## SnGeSi$_2$O$_8$ (space group Imm2), uniaxial strain ε = +1% along [010]
DFT (PBEsol) results
V/N: 9.5 Å³/atom

## AlB$_3$N$_4$ (space group Imm2), under an applied pressure of 6 GPa
PBE0 results
theoretical E$_g$^dir: 5.516 eV

## InAlO3 (space group Cm)
DFT (PBE) results
unit-cell edge length a: 12.30 Å
length of lattice vector b: 3.179 Å
unit cell dimension c: 5.968 Å
mass density: 5.439 g cm⁻³
average nearest-neighbor distance ⟨d$_{NN}$⟩: 1.912 Å
∠(a, c) of the conventional cell: 96.87 deg

## YScIn$_2$N$_4$ (space group Cm)
DFT (r2SCAN) results
unit-cell edge length a: 11.00 Å
length of lattice vector b: 3.328 Å
unit cell dimension c: 5.710 Å
mass density: 6.757 g cm⁻³
average nearest-neighbor distance ⟨d$_{NN}$⟩: 2.296 Å
∠(a, c) of the conventional cell: 99.33 deg

## LaB2 (space group P6/mmm), -1.5% biaxial strain in the (11-20) plane
DFT (PBEsol) results
remark: without LO-TO splitting
highest-frequency Γ mode without LO–TO splitting: 621 cm⁻¹

## Mn$_2$ZrSnO$_6$ (space group R3)
MACE-MPA-0 (machine-learned potential) results
bulk modulus B$_0$: 167 GPa

## cubic cesium lead trifluoride (space group Pm$\bar{3}$m), uniaxial strain ε = +1.5% along [001]
DFT (r2SCAN) results
orientationally averaged effective hole mass (harmonic average): 0.367 m_e
strain energy: 1.313 meV atom⁻¹
uniaxial stress σ (positive in tension): 1.212 GPa

## HfZr$_3$O$_8$ (space group Amm2)
SevenNet-0 (machine-learned potential) results
V/N: 11.6 Å³/atom

## Nb$_2$S$_3$Se, two-dimensional structure
HSEsol results
remark: doubtful: this k-mesh is coarse for a metal
work function φ: 6.23 eV

## Ba$_3$C (space group P6$_3$/mcm), +0.5% (0001) biaxial strain
RPBE results
density of states within about 0.2 eV of the Fermi energy: 0.716 states/eV per atom
strain energy: 0.287 meV atom⁻¹
mean in-plane normal stress in the tension-positive convention: 0.177 GPa

## WMo3S4Te4 (space group P3m1)
rVV10 results
enthalpy of formation: -0.48 eV per atom

## lanthanum tantalate (space group Cmc2$_1$), -3.6% (001) biaxial strain
DFT (PBE) results
unit-cell edge length a: 3.829 Å
length of lattice vector b: 14.45 Å
unit cell dimension c: 5.901 Å
mass density: 7.807 g cm⁻³
average nearest-neighbor distance ⟨d$_{NN}$⟩: 2.018 Å
shortest center-to-vertex distance in the Ta coordination polyhedron: 1.887 Å
measured: LaTaO4 (Cmc21): a = 3.931, b = 14.793, c = 5.618 Å (diffraction, on the paper's own axes)

## Ga$_2$AlAs$_3$ (space group P3m1), +1.5% (0001) biaxial strain
PET-OMAD-S+D3(BJ) (machine-learned potential) results
V/N: 22.6 Å³/atom

## calcium fluoride (space group Pnnm)
DFT (PBEsol) results
mass density: 2.745 g cm⁻³
average nearest-neighbor distance ⟨d$_{NN}$⟩: 2.244 Å
unit-cell edge length a: 5.158 Å
length of lattice vector b: 5.160 Å
unit cell dimension c: 3.549 Å
mean distance between the fluorine site and the 3 closest atoms: 2.257 Å
measured: CaF2 (cubic, Fm-3m): density = 3.18 g/cm³ (293 K)

## B2NAs (space group P-6m2)
MS2 results
theoretical band gap E$_g$: 0.00 eV

## Bi4Te3Se3, sheet, +0.75% biaxial strain in its plane
WC results
average electron effective mass: 0.09 m_e

## GaAl$_5$N$_5$P (space group P3m1)
DFT (PBE) results
V/N: 12.2 Å³/atom

## SrLuCuS$_3$ (space group Cmcm), +3% (001) biaxial strain
DFT (r2SCAN) results
V/N: 22.1 Å³/atom
measured: unstrained SrLuCuS3 (Cmcm): volume = 21.15 Å³/atom (298 K, diffraction)

## wurtzite gallium(III) arsenide (space group P6$_3$mc)
GW (G₀W₀@PBE) results
theoretical E$_g$^dir: 0.554 eV
measured: GaAs (F-43m): band gap = 1.42 eV (300 K, bulk)

## VSi$_3$C$_4$ (space group P3m1)
HSE03 results
highest spin magnetic moment among all atomic sites: 0.809 μB

## Ni3Si (space group Pm-3m)
DFT (PBEsol) results
bulk modulus B$_0$: 249 GPa

## TaNb$_2$N$_3$ (space group P$\bar{6}$m2), under biaxial strain of +2.25% in the (0001) plane, other dimensions fixed
DFT (PBEsol) results
density of states within about 0.2 eV of the Fermi energy: 0.102 states/eV per atom
strain energy: 26.55 meV atom⁻¹
mean in-plane normal stress in the tension-positive convention: 17.11 GPa

## IrCo$_3$ (space group P$\bar{6}$m2), -2% (0001) biaxial strain
DFT (PBEsol) results
unit-cell edge length a: 2.530 Å
unit cell dimension c: 8.145 Å
mass density: 13.57 g cm⁻³
average nearest-neighbor distance ⟨d$_{NN}$⟩: 2.452 Å
shortest center-to-vertex distance in the Co coordination polyhedron: 2.426 Å
distance from cobalt to the furthest atom in its first coordination sphere: 2.588 Å

## Al$_2$PBi (space group R$\bar{3}$m)
DFT-LDA results
enthalpy of formation: -0.13 eV per atom

## VPtSe4 (space group C2/m), -0.8% biaxial strain in the (100) plane
PBE+D3(BJ) results
theoretical band gap E$_g$: 0.00 eV

## HfTa$_3$Si$_4$ (space group Pmma), under an applied pressure of 3 GPa
PW91 results
density of states within about 0.4 eV of the Fermi energy: 0.391 states/eV per atom

## gamma-tellurium dioxide, +0.75% (001) biaxial strain
DFT (PBE) results
V/N: 17.0 Å³/atom
measured: unstrained TeO2 (P212121): volume = 15.23 Å³/atom (diffraction)

## MnFePd (space group I4mm)
PW91 results
net magnetization: 0.00 μ_B/atom

## auric sulfide (space group Fdd2)
DFT (PBE) results
enthalpy of formation: 0.14 eV per atom

## AlB2-type ThNi$_2$
DFT (r2SCAN) results
frequency of the lowest Γ-point optical mode (negative values denote imaginary frequencies): 92.67 cm⁻¹

## BaZrNi$_8$Sn$_2$ (space group Cmmm), uniaxial strain ε = -2.25% along [100]
DFT (PBE) results
V/N: 15.7 Å³/atom

## KLaHf$_2$O$_6$ (space group Fm$\bar{3}$m), under an applied pressure of 8 GPa
DFT (PBEsol) results
enthalpy with the Amm2 phase taken as zero: 99.78 meV atom⁻¹